{"formula": "FeAg24Sn7", "sg": "Imm2, No. 44", "xc": "DFT-LDA", "E_f [eV per atom]": 0.02}
{"formula": "YInS3", "sg": "P21/m, No. 11", "xc": "r2SCAN meta-GGA", "net spin moment [Bohr magnetons per atom]": 0.00}
{"formula": "AlSiCN", "sg": "P3m1, No. 156", "case": "(11-20) face", "xc": "r2SCAN meta-GGA", "surface formation energy [J/m^2]": 1.29}
{"formula": "LiCuCl4", "sg": "P21/c, No. 14", "xc": "an optimally tuned hybrid (PBE-based)", "tuned short-range exact-exchange mixing parameter [%]": 37.0, "Wannier spread Ω of the orbital used for tuning [Å²]": 1.26}
{"formula": "NpPd8", "sg": "I4/mmm", "case": "(301) surface", "xc": "r2SCAN meta-GGA", "workfunction [eV]": 4.55}
{"formula": "kesterite Cu2ZnSnSe4", "sg": "I-4", "case": "(110) surface", "xc": "r2SCAN meta-GGA", "surface formation energy [J/m^2]": 0.47}
{"formula": "MgNi2Sn", "sg": "Fm-3m, No. 225", "case": "interstitial H (H_i)", "xc": "r2SCAN meta-GGA", "interstitial hydrogen binding energy [eV]": -0.42, "volume change on inserting one H atom [Å^3]": 4.2, "ΔM_tot of the cell on adding one H atom [μ_B]": 0.00}
{"formula": "La2Sb", "sg": "I4/mmm, No. 139", "xc": "r²SCAN+rVV10", "remark": "the magnetic order is undecided", "maximum magnetic moment on an individual atom [μ_B]": 0.20, "μ_0M_s [T]": 0.10, "unsigned degree of spin polarisation at EF [%]": 12, "energy advantage of parallel spin alignment over the best alternative arrangement [meV per magnetic atom]": 3}
{"formula": "Sr32ScV7N32", "sg": "P1, No. 1", "xc": "r2SCAN meta-GGA", "crystallographic density Dx [g/cm3]": 4.50, "decomposition energy (negative if stable) [meV per atom]": 27, "energy of cohesion [eV per atom]": 4.53}
{"formula": "Pr3Mg", "sg": "I4/mmm, No. 139", "xc": "r2SCAN meta-GGA", "remark": "4f moments left out", "net spin moment [Bohr magnetons per atom]": 0.00}
{"formula": "Mg2Rh3Si", "sg": "Cmmm, No. 65", "xc": "r2SCAN meta-GGA", "modulus of rigidity [GPa]": 89, "elastic modulus (E) [GPa]": 226}
{"formula": "rock-salt LaAs", "sg": "Fm-3m, No. 225", "xc": "r²SCAN+rVV10", "net spin moment [Bohr magnetons per atom]": 0.00}
{"formula": "Li2MgSiSe4", "sg": "Pmn21", "case": "(010) surface", "xc": "r²SCAN+rVV10", "ionization potential (semilocal DFT) [eV]": 5.91, "depth of the conduction band minimum below the vacuum level in semilocal DFT [eV]": 2.90}
{"formula": "Sr17Cu18AgP18", "sg": "C2", "xc": "HSE06 hybrid DFT", "crystallographic density Dx [g/cm3]": 4.89, "decomposition energy (negative if stable) [meV per atom]": 15}
{"formula": "CuSbS", "sg": "Pnma, No. 62", "xc": "r2SCAN meta-GGA", "crystallographic density Dx [g/cm3]": 5.35, "decomposition energy (negative if stable) [meV per atom]": 39, "energy of cohesion [eV per atom]": 3.33}
{"formula": "AgZn2InTe4", "sg": "I-42m", "xc": "HSE06+D3", "E_f [eV per atom]": -0.41}
{"formula": "Ga15PN16", "sg": "Im-3m, No. 229", "xc": "r²SCANh", "calculated energy band gap [eV]": 0.00}
{"formula": "Ta3GeC", "sg": "Cmcm, No. 63", "case": "(130) face", "xc": "r2SCAN meta-GGA", "surface formation energy [J/m^2]": 1.70}
{"formula": "Zr2ZnN", "sg": "Cmcm, No. 63", "case": "(130) face", "xc": "r2SCAN meta-GGA", "surface formation energy [J/m^2]": 1.81}
{"formula": "LaPd2Si2", "sg": "I4/mmm, No. 139", "case": "(112) face", "xc": "the study of adsorption in HSE06 (starting from r²SCAN's structures)", "hybrid-DFT (HSE06) adsorption energy for *H [eV]": -0.553}
{"formula": "Ba16Ti7SnSe32", "sg": "Cm, No. 8", "case": "spin-paired calculation", "xc": "HSEsol", "calculated energy band gap [eV]": 2.63}
{"formula": "Er3InS6", "sg": "Cmc21, No. 36", "xc": "r2SCAN meta-GGA", "E_f [eV per atom]": -1.97}
{"formula": "Y3Ni4As4", "sg": "Immm, No. 71", "xc": "r2SCAN meta-GGA", "volume per atom [A^3/atom]": 17.1}
{"formula": "KPtSb2", "sg": "Cmcm, No. 63", "case": "(001) face", "xc": "r²SCAN+rVV10", "surface formation energy [J/m^2]": 0.57}
{"formula": "LaCoSb2", "sg": "P4/nmm, No. 129", "xc": "r²SCAN+rVV10", "incompressibility [GPa]": 74}
{"formula": "SrSCl", "sg": "Cmce, No. 64", "xc": "an estimate of Ce³⁺'s light (r²SCAN+U ΔSCF and a learned potential's force constants)", "estimated ΔE_Stokes(Ce³⁺) [eV]": 0.12, "predicted full width at half maximum of each of the two Ce³⁺ emission sub-bands at 300 K [meV]": 136}
{"formula": "LaPd3In2", "sg": "P6/mmm, No. 191", "xc": "r2SCAN meta-GGA", "net spin moment [Bohr magnetons per atom]": 0.00}
{"formula": "K2NiF4-type Ba2PbO4", "xc": "HSE06 hybrid DFT", "calculated smallest direct gap [eV]": 3.11, "calculated E_gap with SO coupling [eV]": 2.42, "measured": "band gap 1.7 eV (tetragonal, powder)"}
{"formula": "Hf2N", "sg": "P-3m1, No. 164", "case": "(0001) face", "xc": "r2SCAN meta-GGA", "workfunction [eV]": 4.72}
{"formula": "NaZr3Te6", "sg": "P-3m1, No. 164", "xc": "optB86b-vdW", "crystallographic density Dx [g/cm3]": 6.08, "decomposition energy (negative if stable) [meV per atom]": -2, "electronic DOS g(EF) [per eV per atom]": 0.38}
{"formula": "NiAs2O4", "sg": "P42/mbc", "xc": "r²SCAN+U", "modulus of rigidity [GPa]": 31, "elastic modulus (E) [GPa]": 81}
{"formula": "Pb3CdNb2O9", "sg": "Cm", "case": "neutral O vacancy", "xc": "r2SCAN meta-GGA", "change in net magnetic moment per vacancy [μ_B]": 0.00}